DFT results

At the hybrid DFT (HSE06) level, AlBiO₄ (Cmmm, no. 65) shows a volume of 11.0 Å³ per atom. According to DFT (r2SCAN), NaS (P1̄, no. 2) has a volume of 24.3 Å³ per atom. Experimentally, NaS (R-3m) has a volume of 26.23 Å³/atom (diffraction). At the EDIP (force field) level, hexagonal diamond Si (P63/mmc) (+1.5% biaxial strain in the (0001) plane) shows a volume of 20.5 Å³ per atom. Experiment gives unstrained Si (Fd-3m) a volume of 20.02 Å³/atom (300 K, diffraction). According to optB88-vdW, Li₂TlBiBr₆ (R3̄, no. 148) has a volume of 33.7 Å³ per atom.